According to r²SCAN+rVV10, V3Nb4FeSe20 in Pm has a volume of 22 Å^3/atom. At the r²SCAN+U level, IrFeCa2O6 double perovskite shows a volume of 11 Å^3/atom. In experiments on Na2SO4 (Cmcm), the volume is 12.57 Å³/atom (diffraction). According to r²SCAN, Na2SO4 in Pnma has a volume of 12 Å^3/atom. According to r²SCAN+rVV10, K3TeI7 in Cm has a volume of 43 Å^3/atom. At the r²SCAN level, BiAu2Dy5 in I4/mcm shows a volume of 27 Å^3/atom. At the r²SCAN level, InAgAu2 in I4/mmm shows a volume of 18 Å^3/atom. According to r²SCAN+rVV10, Ac5KSe8 in I-4 has a volume of 30 Å^3/atom. According to r²SCAN, Ga3InPt in P2_1/m has a volume of 18 Å^3/atom. According to r²SCAN, MoNa3O4F in Pnma has a volume of 15 Å^3/atom. According to r²SCAN, CdCo2Sc3 in P4/mmm has a volume of 18 Å^3/atom. According to r²SCAN+rVV10, TcY6I10 in P-1 has a volume of 37 Å^3/atom. In experiments on Co7Ce2B3 (P6/mmm), the volume is 11.88 Å³/atom (diffraction). According to r²SCAN, Co7Ce2B3 in P6/mmm has a volume of 12 Å^3/atom.